Calculated properties

[SevenNet-0 (machine-learned potential)] HfTi2N3 in I4/mmm: Voigt–Reuss–Hill shear modulus = 122.8 GPa, E_Hill = 322.7 GPa, elastic modulus C11 = 473.2 GPa, elastic modulus C12 = 302.4 GPa, elastic modulus C13 = 133.0 GPa, elastic modulus C33 = 521.9 GPa
[rev-vdW-DF2] PbP, 2D slab: conduction band minimum below the vacuum level = 4.90 eV
[GGA-PBEsol] RuCo3GeSi3 in R3, +0.75% biaxial strain in the (0001) plane: volume per atom = 11.7 Å³/atom
[GGA-PBEsol] ordered Li2Zr0.5Ti0.5SiO5 in P4mm, biaxially strained by +1.2% in the (001) plane: a-axis length = 6.669 Å, c lattice constant = 4.282 Å, theoretical density = 3.339 g cm⁻³, average nearest-neighbor distance ⟨d_NN⟩ = 1.773 Å, shortest center-to-vertex distance in the Ti coordination polyhedron = 1.706 Å, first-shell Ti bond distance (max.) = 1.706 Å
[DFT-LDA] W2MoO9 in P4/mmm: volume per atom = 13.5 Å³/atom
[PET-OMAD-S (machine-learned potential)] ZrMoGeSi3 in Amm2, -1.5% uniaxial strain along [100]: volume per atom = 14.9 Å³/atom
[GGA-PBEsol] VTiN2 in P-3m1 (remark: doubtful): mean density of states in a window of roughly ±0.2 eV centred on E_F = 0.773 states/eV per atom
[r²SCAN] cubic perovskite calcium ruthenium trioxide, constrained to the SrRuO3 lattice: magnetic moment per atom = 0.42 μB/atom
[GGA-PBE] Nb3MoCo8 in P-4m2, P = 12 GPa: mean density of states in a window of roughly ±0.4 eV centred on E_F = 1.561 states/eV per atom
[rSCAN] CaI2, sheet: conduction band minimum below the vacuum level = 2.74 eV
[PBE+U] Eu2Pt6NiIn16 in Cmmm: largest single-site spin moment (m_max) = 6.730 Bohr magnetons
[MEAM (force field)] FePd in R-3m, at 1.5 GPa: volume per atom = 13.6 Å³/atom
[PBE+D3(BJ)] trigonal selenium, (10-10) plane strained biaxially by -3.6%, remaining dimensions unchanged: computed minimum direct energy gap = 0.676 eV [experiment: unstrained Se (P3221): smallest direct gap 1.95 eV (at an unstated temperature)]
[GGA-PBEsol] Zr4C3Si in P63/mmc: lowest zone-center optical phonon frequency (negative if imaginary) = 56.10 cm-1
[GGA-PBEsol] HfAu in Pm-3m: theoretical density = 16.38 g cm⁻³, average nearest-neighbor distance ⟨d_NN⟩ = 2.913 Å, a-axis length = 3.364 Å, average distance from the Hf site to its 8 nearest neighbors = 2.913 Å
[HSE06@PBE] Mg2SiSe6S, sheet: computed energy band gap = 2.12 eV